Simulation summary

| formula | space group | system | expt. | theory | remark | result |
|---|---|---|---|---|---|---|
| KCuVO3 | C2/c | - | - | PBE+U | - | volume 16.5 Å³ per atom |
| Mg3BiPAs2 | P-6m2 | at 0.5 GPa | - | PET-OMAD-S+D3(BJ) (machine-learned potential) | without LO-TO splitting | highest optical phonon frequency at Γ 430 cm^-1 |
| AlB2-type vanadium diboride | - | - | - | DFT-PBE | - | frequency of the lowest Γ-point optical mode (negative values denote imaginary frequencies) 469.1 cm^-1 |
| OsSbS | P2_1/c | +3% uniaxial strain along [100] | - | DFT-PBEsol | - | electron effective mass 0.73 m_0 |
| CaSbBr | Fmmm | - | - | SevenNet-0 (machine-learned potential) | - | volume 30.3 Å³ per atom |
| tetragonal barium titanate | - | +1% uniaxial strain along [100] | unstrained BaTiO3 (P4mm): smallest direct gap 3.05 eV (298 K, optical absorption) | hybrid DFT (HSE06) | - | computed smallest direct gap 3.713 eV |
| ZnSiO3 | R32 | - | - | MACE-MPA-0 (machine-learned potential) | without LO-TO splitting | highest optical phonon frequency at Γ 784 cm^-1 |
| WMoTe4 | - | sheet, +2.4% biaxial strain in its plane | - | PW91 | - | computed Eg 0.99 eV |
| galena (lead sulfide) | - | -1.5% biaxial strain in the (001) plane | unstrained PbS (Fm-3m): density 7.5 g/cm³ (300 K) | DFT-PBE | - | theoretical density 7.542 g cm⁻³; mean NN distance 2.956 Å; minimum first-shell distance around Pb 2.956 Å; distance from Pb to its farthest first-shell neighbor 3.014 Å; lattice strain perpendicular to the (001) planes 0.416 % |
| GaAlNP | P3m1 | +1.2% uniaxial strain along [11-20] | - | DFT-PBEsol | without LO-TO splitting | highest optical phonon frequency at Γ 664 cm^-1 |
| TiPt2CoSi4 | Pm | - | - | DFT-PBE | - | volume 14.7 Å³ per atom |
| RhNiAl2 | P4/mmm | -3.6% biaxial strain in the (001) plane | - | DFT (r2SCAN) | - | density of states within about 0.2 eV of the Fermi energy 0.328 states/eV per atom; Fermi-surface average of vF 5.909 10⁵ m/s; strain energy 18.58 meV/atom; average in-plane stress (tensile positive) -6.432 GPa |
| Ga2Al5P2As5 | R3m | -4.5% uniaxial strain along [1-100], other dimensions held | - | DFT-PBE | - | directional harmonic mean hole mass ⟨1/mh*⟩⁻¹ 0.226 m_0; strain energy 20.50 meV/atom; applied uniaxial stress (σ > 0 for tension) -6.507 GPa |
| PbCdSe2 | P-6m2 | - | - | DFT (r2SCAN) | - | computed Eg 0.00 eV |
| Ba2ZrTiO6 | P4/mmm | started as P4mm | - | MACE-MPA-0 (machine-learned potential) | - | formation enthalpy -3.28 eV atom⁻¹ |
| Sn4S5Se3 | R3m | -0.75% uniaxial strain along [1-100] | unstrained SnS1.25Se0.75 (alloy, P-3m1): optical gap 1.71 eV (300 K, piezoreflectance) | GLLB-SC | - | computed smallest direct gap 1.438 eV |
| Ta2S5 | Cmmm | - | - | SevenNet-l3i5 (machine-learned potential) | - | frequency of the lowest Γ-point optical mode (negative values denote imaginary frequencies) -114.7 cm^-1 |
| Ru3Rh | Pm-3m | +2% biaxial strain in the (110) plane | - | DFT-PBE | - | computed Eg 0.00 eV |
| Ba3Cr2O5F2 | I4/mmm | - | - | PBE+U | - | net magnetization 0.00 μB per atom |
| α-quartz SiO2 | P3221 | - | volume 12.56 Å³/atom (diffraction) | DFT (r2SCAN) | - | volume 12.6 Å³ per atom |
| Hf4ZrN5 | R-3m | +3% biaxial strain in the (010) plane | - | DFT-PBEsol | - | volume 11.9 Å³ per atom |
| NiN6H12O4 | C2/m | +1.2% uniaxial strain along [010] | - | r2SCAN+rVV10 | - | volume 7.9 Å³ per atom |
| PtPd5 | Pmmm | - | - | PET-OMat-S (machine-learned potential) | - | VRH shear modulus G 40.75 GPa; VRH Young's modulus 113.4 GPa |
| Ga4P3N | P-43m | - | - | DFT-PBEsol | - | formation enthalpy -0.31 eV atom⁻¹ |
| GaSn | I-4m2 | - | - | DFT-PBEsol | - | density of states within about 0.2 eV of the Fermi energy 0.488 states/eV per atom; Fermi-surface average of vF 11.56 10⁵ m/s |
| La2Pd2ZnSn | Pc | +1.2% biaxial strain in the (100) plane | - | PET-OMAD-S (machine-learned potential) | doubtful: it relaxed to a cell whose proportions differ from the given one's by over 8% | volume 23.2 Å³ per atom |
| cubic perovskite SnTiO3 | - | - | SnTiO3 (R-3): band gap 1.82 eV (powder, diffuse reflectance) | hybrid DFT (HSE06) | - | computed Eg 1.99 eV |
| Mo3WSi8 | Immm | +1.5% biaxial strain in the (010) plane | - | DFT-PBE | - | density of states within about 0.4 eV of the Fermi energy 0.125 states/eV per atom; strain energy 8.549 meV/atom; average in-plane stress (tensile positive) 6.751 GPa |
| Sr2RuSnO6 | I4/m | -1.6% uniaxial strain along [001] | - | DFT-PBE | - | mean lateral strain ε_lat 0.529 % |
| VAsCl | Amm2 | - | - | PBE+D3(BJ) | - | volume 17.6 Å³ per atom |
| Ga4PAsSb2 | Cm | - | - | DFT-PBEsol | - | volume 24.7 Å³ per atom |
| In5P4As | Imm2 | -1.5% uniaxial strain along [010] | - | PBE+D4 | - | computed Eg 0.32 eV |